## KAsS2 (R-3m)
PET-OMat-S (machine-learned potential) results
G_Hill: 28.62 GPa
VRH Young's modulus: 71.11 GPa
C11: 91.67 GPa
C12: 21.10 GPa
C13: 26.45 GPa
C33: 83.03 GPa

## B3 ZnO
GGA-PBE results
atomic volume: 12 Å³/atom
experimental value: ZnO (P63mc): volume 11.90 Å³/atom (293 K, diffraction)